Computed values

compound	space group	case	functional	remark	computed energy gap [eV]	observed
β-NaFeO2-type magnesium silicon nitride	-	under uniaxial strain of +1% in the [100] direction	HSE06@PBE	-	5.45	unstrained MgSiN2 (wurtzite-type superstructure, orthorhombic, Pna21): band gap = 5.6 eV (powder, X-ray absorption and emission spectroscopy)
rutile titanium dioxide	P4₂/mnm	+0.75% (001) biaxial strain	B3LYP	-	3.64	unstrained TiO2 (rutile, P42/mnm): band gap = 3.0 eV (bulk)
ScTaCl₈	P2	+1% (001) biaxial strain	DFT (LDA)	-	1.94	-
pyrochlore calcium pyrotantalate	-	+0.75% (111) biaxial strain	HSE06@PBE	-	4.30	-
GaBP₂	R3m	-	HSE06@PBE	-	1.20	-
AlIn₂GaAs₄	P4̄2m	under uniaxial strain of +0.8% in the [001] direction	HSE06@PBE	-	0.94	-
half-Heusler IrMnSb	-	under uniaxial strain of +1.2% in the [001] direction	revPBE	-	0.00	-
SnGe5Si2	R3m	-1.5% biaxial strain in the (0001) plane	GFN1-xTB (tight binding)	-	0.00	-
Sn₂S₃Se	P3m1	+1.5% (0001) biaxial strain	HSE06@PBE	-	1.29	-
CrB-type yttrium monosilicide	-	-2.4% (100) biaxial strain	MS2	-	0.00	unstrained YSi (Cmcm): band gap = 0 eV (metallic, no gap)
HgSnSeTe	P6̄m2	-	rev-vdW-DF2	-	0.00	-
HfTiSi2O8	I-4m2	-	r2SCAN0	-	5.12	-
Ba₂ZrTiSe₆	P3̄m1	external pressure of 1.5 GPa	DFT-PBE	-	0.00	-
InAlPSb	Pmm2	under uniaxial strain of -1% in the [001] direction	GW (G0W0 from LDA)	-	0.55	-
HZO (HfZrO₄)	P4̄m2	cell parameters taken from HfTiO₄	PBEsol+U	-	4.23	-
HCrO₂	Pm	under uniaxial strain of -1.2% in the [001] direction	DFT-PBEsol	-	1.48	HCrO2 (phase not stated): optical gap = 3.0 eV (n-type inner layer of passive film on Cr, pH 8.5 buffer, photocurrent spectroscopy)
Au₂CuIn₃Sn₆	Cm	-	vdW-DF-cx	-	0.00	-
Ga₃AlN₄	P4̄3m	-	HSE06@PBE	-	3.65	Al0.25Ga0.75N (alloy): optical gap = 4.2 eV (film, nanostructure, 10 K, approximate absorption edge, waveguide layer in GaN quantum dot heterostructure, photoluminescence excitation)
barium magnesium niobate (Ba₃MgNb₂O₉)	P3̄m1	external pressure of 2.5 GPa	DFT-PBEsol	-	2.85	-
NaFeO2	C2/m	+1.5% biaxial strain in the (001) plane, other dimensions held	DFT-PBE	doubtful: the gap is so narrow that the bands may be crossed or inverted	0.06	-
calcium nitride hydride (Ca₂NH)	P3̄m1	-	HSE06@PBE	-	2.73	-
CO2	Fm-3m	-	DFT-PBE	-	0.00	-
PZT 50/50 (Pb₂ZrTiO₆)	P4/mmm	-	DFT (LDA)	-	1.50	-
La₂Mn₂O₃Se₂	I4/mmm	-	HSE03	doubtful: the step to a band edge, which was taken from another method's bands, may not hold here	2.27	optical gap = 1.56 eV (single crystal, dark exciton)
GaAl2As3	P3m1	+1.6% uniaxial strain along [1-100], other dimensions held	HSE06@PBE	-	1.71	-
A-type lanthanum oxide	-	external pressure of 9 GPa	PBE0@PBE	-	6.37	La2O3 (P-3m1) at ambient pressure: band gap = 5.5 eV (optical edge)
cubic perovskite strontium hafnate	-	-	DFT (LDA)	-	3.62	band gap = 6.1 eV (cubic perovskite)
SrBaF₄	P4/mmm	-	GW (G0W0 from PBE)	-	9.42	-
BST50 (BaSrTi₂O₆)	Pmm2	-	DFT-HSE06	-	3.25	Ba0.5Sr0.5TiO3 (alloy, Pm-3m): optical gap = 3.05 eV (film, spin-coated at 5500 rpm on Si, annealed at 850 C, Tauc plot from reflectance)
HfSnTe₄	I4̄	-	DFT-PBE	-	0.31	-
3R-tungsten disulfide	-	-	HSE06@PBE	-	1.36	optical gap = 2.07 eV (3R)
CdZn₂O₃	Cm	under uniaxial strain of +3% in the [100] direction	DFT-PBEsol	doubtful: the gap is so narrow that the bands may be crossed or inverted	0.12	-